| Compound | Space group | System | Theory | Remark | Result | observed |
|---|---|---|---|---|---|---|
| scandium hafnium phosphide (ScHfP2) | R-3m, rhombohedral | (10-10) surface, 4.2 Å slab | r2SCAN+SOC | - | density of states within about 0.2 eV of the Fermi level 0.472 states/eV per atom | - |
| calcium scandium tantalum oxide (Ca2ScTaO6) | Fm-3m, cubic | - | DFT (LDA) | - | hole mass (harmonic mean over directions) 1.220 m_e; highest zone-centre vibration of the computed cell 941.5 cm⁻¹ | - |
| indium tantalum oxide (InTaO4) | C2, monoclinic | - | MN12-SX | - | calculated band gap 4.28 eV | - |
| PdAuSn4 intermetallic | P4/mmm, tetragonal | - | DFT-PBEsol | - | formation energy -0.29 eV/atom | - |
| Fe5Co4 | I4/mmm | (100) surface, 8.4 Å film | DFT-PBEsol | - | density of states within about 0.2 eV of the Fermi level 0.866 states/eV per atom; spin polarisation near the Fermi level -52.41 %; largest spin moment on one atom 2.865 μB | - |
| barium yttrium oxide (BaY2O4) | Fd-3m, cubic | - | DFT-HSE06 | - | calculated widest gap near the Fermi level 4.840 eV; calculated gap between filled and empty levels 4.840 eV | - |
| strontium titanium oxide (SrTiO3) | R-3, rhombohedral | (10-11) surface, 17.8 Å slab | DFT-PBEsol | - | ionization potential 4.57 eV | SrTiO3 (cubic perovskite, Pm-3m): ionisation energy = 7.5 eV ((001) face, photoelectron spectroscopy) |
| tetragonal SrHfO3 | - | substitutional indium on the strontium site, substitution level 1/8 | DFT-HSE06 | - | calculated widest gap near the Fermi level 2.151 eV; calculated gap between filled and empty levels 1.215 eV; net spin moment of the cell 1 μB; largest spin moment on one atom 0.326 μB | undoped SrHfO3 (cubic perovskite, Pm-3m): band gap = 6.1 eV |
| barium copper oxide (BaCu2O2) | I41/amd, tetragonal | substitutional cesium on the barium site, substitution level 1/6 | DFT-r2SCAN | - | net spin moment of the cell 0.982 μB; largest spin moment on one atom 0.133 μB | - |
| Sc3Hf3MnTeSe | P-6, hexagonal | - | rVV10 | - | volume 20.8 Å³/atom | - |
| 1T-ZrTe2 | P-3m1 | Pb substituting for Zr, 11.1% Pb | rVV10 | - | density of states within about 0.4 eV of the Fermi level 0.393 states/eV per atom | - |
| BaCuBSe3 | C2/m, monoclinic | (001) surface, 21.2 Å slab | DFT-HSE06 | - | mean distance to the nearest neighbour 2.231 Å; distance between the film's outermost nuclei 19.25 Å; shortest distance between two atoms 1.921 Å | - |
| In2TeSe | - | neutral Te-on-Se antisite in a sheet, 36-atom cell, from the pure elements | DFT-r2SCAN | - | formation energy 0.30 eV | - |
| Ti3Sb | I4/mmm | neutral Ti vacancy (site 2 of 2), 36-atom cell | DFT-r2SCAN | - | mean outward shift of the defect site's first shell of neighbours -0.004 Å; largest shift of a host atom 0.053 Å | - |
| Ca3SbBr3 | Pm-3m | - | SCAN0 | - | calculated widest gap near the Fermi level 3.356 eV; calculated gap between filled and empty levels 3.356 eV | - |
| YSi2 | P6/mmm | Sn substituting for Si, 1 in 16 | DFT-HSE06 | - | density of states within about 0.4 eV of the Fermi level 0.441 states/eV per atom | - |
| calcium cobalt nickel nitride (Ca2CoNiN2) | P42/mnm, tetragonal | substitutional phosphorus on the nitrogen site, substitution level 1/8 | r2SCAN+rVV10 | - | density of states within about 0.4 eV of the Fermi level 0.431 states/eV per atom; spin polarisation near the Fermi level 6.52 %; net spin moment of the cell 5.833 μB; largest spin moment on one atom 1.933 μB | - |
| magnesium tin zinc oxide (Mg2SnZnO4) | Pm, monoclinic | - | DFT-PBEsol | - | calculated widest gap near the Fermi level 1.297 eV; calculated gap between filled and empty levels 1.297 eV | - |
| Ga3Al2As4Sb | Cm, monoclinic | (010) surface, 4.1 Å slab | HSE12s | - | ionization potential 5.75 eV | - |
| BN | F-43m | Sn substituting for B, 1 in 27 | GFN1-xTB (tight binding) | - | calculated widest gap near the Fermi level 3.709 eV; calculated gap between filled and empty levels 0.000 eV | undoped BN (cubic, F-43m): band gap = 6.5 eV |
| Ag2GeTe3 | Cmc21, orthorhombic | - | DFT-PBEsol | without LO-TO splitting | highest zone-center phonon 228 cm-1 | - |
| NaCoNi2O6 | C2/m | (010) surface, 12.5 Å film | DFT-HSE06 | - | calculated band gap 2.23 eV | - |
| cesium potassium vanadium nitride (CsK3V4N8) | P-4m2, tetragonal | - | OFR2 | doubtful | hole mass (harmonic mean over directions) 0.273 m_e | - |
| scandium iridium oxide (Sc6IrO12) | R-3, rhombohedral | neutral missing oxygen atom (3-fold site), 38 atoms per supercell, pure elements as reference | DFT-r2SCAN | - | formation energy 2.72 eV | - |